Computed values

| Formula | Symmetry | Theory | Remark | Result | expt. |
|---|---|---|---|---|---|
| BaZrSi2O7 | Imma | GGA-PBEsol | - | ρ 5.578 g cm⁻³; average nearest-neighbor distance 1.904 Å; unit-cell parameter a 6.578 Å; b-axis lattice constant 7.068 Å; cell parameter along the c axis 10.16 Å; average Si-site bond length (6 nearest neighbors) 1.860 Å | - |
| rock-salt SnSb | Fm-3m | GGA-PBEsol | - | ρ 7.091 g cm⁻³; average nearest-neighbor distance 3.042 Å; unit-cell parameter a 6.084 Å; average Sb-site bond length (6 nearest neighbors) 3.042 Å | density 6.94 g/cm³ (B1), a = 6.13 Å (diffraction) |
| VTaSi$_{2}$ | Immm | GGA-PBEsol | - | ρ 8.519 g cm⁻³; average nearest-neighbor distance 2.503 Å; unit-cell parameter a 3.342 Å; b-axis lattice constant 4.428 Å; cell parameter along the c axis 7.587 Å; average V-site bond length (12 nearest neighbors) 2.737 Å | - |
| MgGe$_{2}$SnSe$_{5}$ | P3m1 | rev-vdW-DF2 | - | ρ 5.324 g cm⁻³; unit-cell parameter a 3.996 Å; mean first-shell distance at the Se site 2.829 Å | - |
| MoSSe | P3m1 | r2SCAN+D3(BJ) | - | ρ 5.993 g cm⁻³; average nearest-neighbor distance 2.445 Å; unit-cell parameter a 3.234 Å; cell parameter along the c axis 25.32 Å | MoSSe (P3m1): a = 3.25 Å (film, 1 layer, 13 K, STM height profile) |
| Sr$_{2}$GaSbO$_{6}$ | P4/mbm | GGA-PBEsol | - | ρ 6.257 g cm⁻³; average nearest-neighbor distance 2.090 Å; unit-cell parameter a 5.493 Å; cell parameter along the c axis 8.140 Å | Sr2GaSbO6 (tetragonal, I4/m): density 6.22 g/cm³ |
| Pb$_{2}$B$_{2}$O$_{5}$ | P-1 | GGA-PBE | - | ρ 6.358 g cm⁻³; average nearest-neighbor distance 1.607 Å; unit-cell parameter a 3.919 Å; b-axis lattice constant 6.689 Å; cell parameter along the c axis 10.60 Å; average Pb-site bond length (6 nearest neighbors) 2.607 Å | - |
| PbSnCdS$_{3}$ | I4mm | GGA-PBEsol | - | ρ 6.328 g cm⁻³; average nearest-neighbor distance 2.649 Å; unit-cell parameter a 4.068 Å; cell parameter along the c axis 16.95 Å; average Cd-site bond length (6 nearest neighbors) 2.786 Å | - |
| Al4N3As | P3m1 | r2SCAN+D3(BJ) | doubtful: the cell may not be fully relaxed | ρ 2.433 g cm⁻³; cell parameter along the c axis 36.61 Å | - |
| NiAgPt$_{2}$ | R-3m | GGA-PBEsol | - | ρ 16.14 g cm⁻³; average nearest-neighbor distance 2.618 Å; unit-cell parameter a 2.731 Å; cell parameter along the c axis 26.61 Å; average Pt-site bond length (12 nearest neighbors) 2.727 Å | - |
| RbTlTe | Pnma | GGA-PBEsol | - | ρ 5.667 g cm⁻³; average nearest-neighbor distance 3.307 Å; unit-cell parameter a 8.117 Å; b-axis lattice constant 5.104 Å; cell parameter along the c axis 11.81 Å; average Rb-site bond length (4 nearest neighbors) 3.614 Å | - |
| In$_{3}$Na$_{5}$O$_{4}$ | Cm | GGA-PBEsol | - | ρ 3.504 g cm⁻³; average nearest-neighbor distance 2.110 Å; unit-cell parameter a 6.863 Å; b-axis lattice constant 6.750 Å; cell parameter along the c axis 10.71 Å; lattice parameter β (conventional cell) 91.63 degrees | - |
| HfNbO4 | Cmmm | GGA-PBE | - | ρ 7.437 g cm⁻³; average nearest-neighbor distance 2.068 Å; unit-cell parameter a 6.857 Å; b-axis lattice constant 6.985 Å; cell parameter along the c axis 3.127 Å; shortest distance between niobium and a neighbouring atom 2.047 Å | - |
| CdSiAsCl | P3m1 | rev-vdW-DF2 | - | ρ 4.058 g cm⁻³; average nearest-neighbor distance 2.535 Å; unit-cell parameter a 4.166 Å; cell parameter along the c axis 13.66 Å; mean first-shell distance at the As site 2.577 Å | - |
| TiO2-II | Pbcn | GGA-PBE | - | ρ 4.211 g cm⁻³; average nearest-neighbor distance 1.880 Å; unit-cell parameter a 4.582 Å; b-axis lattice constant 5.575 Å; cell parameter along the c axis 4.931 Å; average Ti-site bond length (7 nearest neighbors) 2.157 Å | density 4.33 g/cm³ (columbite TiO2-II), a = 4.531, b = 5.501, c = 4.906 Å (powder, on the paper's own axes) |
| Cu$_{6}$PtGa | P4/mmm | GGA-PBE | - | ρ 10.37 g cm⁻³; average nearest-neighbor distance 2.615 Å; unit-cell parameter a 3.761 Å; cell parameter along the c axis 7.317 Å; average Cu-site bond length (12 nearest neighbors) 2.635 Å | - |
| Ru$_{2}$CoCuAl$_{2}$ | P4/mmm | GGA-PBE | - | ρ 8.195 g cm⁻³; average nearest-neighbor distance 2.538 Å; unit-cell parameter a 2.931 Å; cell parameter along the c axis 8.932 Å; average Co-site bond length (8 nearest neighbors) 2.504 Å | - |
| ordered Ta$_{0.5}$Nb$_{0.5}$N | Imm2 | GGA-PBE | - | ρ 11.46 g cm⁻³; average nearest-neighbor distance 2.235 Å; unit-cell parameter a 2.956 Å; b-axis lattice constant 5.782 Å; cell parameter along the c axis 5.119 Å; average Nb-site bond length (6 nearest neighbors) 2.238 Å | - |
| BaTiTe$_{2}$H$_{2}$ | Pmm2 | GGA-PBE | - | ρ 6.039 g cm⁻³; average nearest-neighbor distance 2.352 Å; unit-cell parameter a 3.836 Å; b-axis lattice constant 4.192 Å; cell parameter along the c axis 7.565 Å; mean first-shell distance at the Te site 2.977 Å | - |
| WReS$_{2}$Te$_{2}$ | P3m1 | PBE+D3(BJ) | - | ρ 9.469 g cm⁻³; average nearest-neighbor distance 2.510 Å; unit-cell parameter a 3.286 Å; cell parameter along the c axis 12.93 Å; average W-site bond length (6 nearest neighbors) 2.567 Å | - |
| Y$_{2}$TaNbO$_{8}$ | P2 | r²SCAN | - | ρ 6.542 g cm⁻³; average nearest-neighbor distance 1.974 Å; unit-cell parameter a 5.115 Å; b-axis lattice constant 5.447 Å; cell parameter along the c axis 5.311 Å; lattice parameter β (conventional cell) 96.14 degrees | - |
| Ta$_{3}$Al$_{5}$ | Pmmm | r²SCAN | - | ρ 8.739 g cm⁻³; average nearest-neighbor distance 2.759 Å; unit-cell parameter a 3.850 Å; b-axis lattice constant 4.045 Å; cell parameter along the c axis 8.270 Å; mean first-shell distance at the Al site 2.959 Å | - |
| HfWSi | P3m1 | GGA-PBEsol | - | ρ 12.43 g cm⁻³; average nearest-neighbor distance 2.548 Å; unit-cell parameter a 3.269 Å; cell parameter along the c axis 5.635 Å; average Si-site bond length (6 nearest neighbors) 2.584 Å | - |
| VNi$_{2}$Si | Fm-3m | GGA-PBEsol | - | ρ 7.230 g cm⁻³; average nearest-neighbor distance 2.447 Å; unit-cell parameter a 5.651 Å; average V-site bond length (8 nearest neighbors) 2.447 Å | - |